| compound | symmetry | case | theory | mean atomic volume [Å^3/atom] | experimental value |
|---|---|---|---|---|---|
| zinc-blende CdSe | F-43m | -2.4% uniaxial strain along [111] | PBEsol | 28.0 | unstrained CdSe (P63mc): volume = 28.05 Å³/atom (diffraction) |
| rhombohedral ZrSeHCl | R3m | - | MACE-MPA-0+D3(BJ) (machine-learned potential) | 18.8 | - |
| monoclinic La-Ir-Ni-Pd compound La₄Ir₄NiPd | C2/m | - | HSE03 | 21.3 | - |
| tetragonal HfZr₂PbO₈ (hafnium zirconium lead oxide) | I-42m | - | r²SCAN | 11.7 | - |
| monoclinic PbCdSn₂Se₄ (lead cadmium tin selenide) | P2/m | (001)-plane biaxial strain: +0.8% | LDA | 25.3 | - |
| monoclinic Y₆C₃SeS₂ | C2/m | - | PBEsol | 18.7 | - |
| Ga2STe2 | Imm2 | at 2 GPa | r2SCAN+D4 | 26.8 | - |
| YSF | Pnma | - | r2SCAN+D3(BJ) | 20.2 | YSF (P63/mmc): volume = 19.88 Å³/atom (diffraction) |